{"formula": "GeS", "sg": "P42/mnm, no. 136", "xc": "r2SCAN meta-GGA", "atomic volume [Å³ per atom]": 20.9, "experiment": "GeS (Pnma): volume 20.48 Å³/atom (diffraction)"}
{"formula": "TiNiCu2", "sg": "I4/mmm", "xc": "r2SCAN, from the Fermi surface", "⟨ω_p⟩ [eV]": 3.96}
{"formula": "PdRe3Ta4(101)", "sg": "P4/mmm, no. 123", "xc": "r2SCAN meta-GGA", "γ_surf [J m-2]": 3.10}
{"formula": "C16MnNb15", "sg": "Im-3m, no. 229", "xc": "r2SCAN meta-GGA", "remark": "the magnetic order is undecided", "maximum atomic magnetic moment μ_max [Bohr magnetons]": 3.18, "saturation magnetisation μ_0M_s [T]": 0.00, "abs((N_↑ − N_↓)/(N_↑ + N_↓)) at E_F [%]": 0.00, "magnetic energy difference ΔE = E_other − E_FM (lowest-energy other order) [meV per magnetic atom]": -1}
{"formula": "UPt6Ga", "sg": "P4/mmm", "case": "(100) surface", "xc": "RPBE", "energy of hydrogen adsorption with the revised Perdew–Burke–Ernzerhof (RPBE) functional [eV]": -0.30, "energy of sulfur adsorption with the revised Perdew–Burke–Ernzerhof (RPBE) functional [eV]": -0.91, "RPBE adsorption energy of H relative to that of S [eV]": 0.60}
{"formula": "Hf3Ta2Ge2As2", "sg": "Pnma", "xc": "r2SCAN meta-GGA", "volumetric mass density [g/cc]": 12.44, "E_coh [eV atom⁻¹]": 6.04, "density of states at the Fermi level [per eV per atom]": 0.488}
{"formula": "C5FTi6", "sg": "P-3m1, no. 164", "xc": "r2SCAN meta-GGA", "net magnetization [μB per atom]": 0.00}
{"formula": "Zr2VAl3", "sg": "Cmcm", "case": "(112) surface", "xc": "r2SCAN meta-GGA", "γ_surf [J m-2]": 2.03}
{"formula": "Ba3Na2O4", "sg": "R-3m, no. 166", "xc": "r2SCAN+rVV10", "atomic volume [Å³ per atom]": 18.6}
{"formula": "Cd7Cl12F6Pb(0001)", "sg": "P312, no. 149", "xc": "r2SCAN meta-GGA", "semi-local DFT ionization potential (IP) [eV]": 8.42, "semilocal EA [eV]": 6.28}
{"formula": "Ta3Co4Zn", "sg": "R-3m", "xc": "r2SCAN meta-GGA", "maximum atomic magnetic moment μ_max [Bohr magnetons]": 1.50, "saturation magnetisation μ_0M_s [T]": 0.53, "abs((N_↑ − N_↓)/(N_↑ + N_↓)) at E_F [%]": 100, "magnetic energy difference ΔE = E_other − E_FM (lowest-energy other order) [meV per magnetic atom]": 4}
{"formula": "Hg3N12Nb13(0001)", "sg": "P-6m2, no. 187", "xc": "r2SCAN meta-GGA", "γ_surf [J m-2]": 0.32}
{"formula": "AsBiO3", "sg": "P21/c, no. 14", "case": "Ge_As", "xc": "r2SCAN+rVV10, against HSE06's band edges", "defect acceptor level above the valence band edge [eV]": 1.29, "min(E_T − E_V, E_C − E_T) for the deepest defect level [eV]": 1.29}
{"formula": "Li3Ta8Co8Ga3Sn5", "sg": "R3m", "xc": "r2SCAN meta-GGA", "net magnetization [μB per atom]": 0.00}
{"formula": "AsPRuSi(010)", "sg": "Pnma, no. 62", "xc": "r2SCAN meta-GGA", "γ_surf [J m-2]": 1.54}
{"formula": "AlCuS4Zn2(101)", "sg": "I-42m, no. 121", "case": "slab: large", "xc": "the study of adsorption in HSE06 (starting from r2SCAN's structures)", "adsorption energy E_ads of CO calculated with the HSE06 hybrid functional [eV]": -0.64}